First-principles data

| crystal | symmetry | case | experiment | theory | volume [Å³/atom] |
|---|---|---|---|---|---|
| HgK2SiSe4 | I-42m, no. 121 | uniaxially strained by +2.4% along [001] | - | PET-MAD-S 1.6 (machine-learned potential) | 28.0 |
| Al2B4N5P | R3 | - | - | r²SCAN | 8.8 |
| Al2SeSCl2 | Pm, no. 6 | - | - | LDA | 23.3 |
| La3YS6 | P3m1 | -1% biaxial strain in the (11-20) plane | - | PET-OMAD-S (machine-learned potential) | 25.0 |
| SrAg5 | P6/mmm | +3% biaxial strain in the (11-20) plane | unstrained SrAg5 (P6/mmm): volume = 21.29 Å³/atom (diffraction) | PBEsol | 21.5 |
| Al2Cu2NiRhZr2 | P-4m2, no. 115 | - | - | r²SCAN+rVV10 | 14.8 |
| BiAl2SbTe4 | P2/m, no. 10 | at p = 1 GPa | - | PBEsol | 26.6 |
| V2AlC MAX phase | P63/mmc | -1% uniaxial strain along [11-20] | - | PET-MAD-S 1.6 (machine-learned potential) | 11.8 |
| RhSrGe3 | I4mm, no. 107 | at p = 2.5 GPa | - | r²SCAN | 19.6 |
| Zn4AsPN6 | Cm, no. 8 | biaxial ε_∥ = -1%, (010) plane | - | PET-OMAD-S (machine-learned potential) | 10.9 |
| Cs2K2Mg4SbAs3 | I4mm | - | - | HSE06 | 31.1 |
| Mg2Cd2S3Se | Pmm2, no. 25 | - | - | AM05 | 24.7 |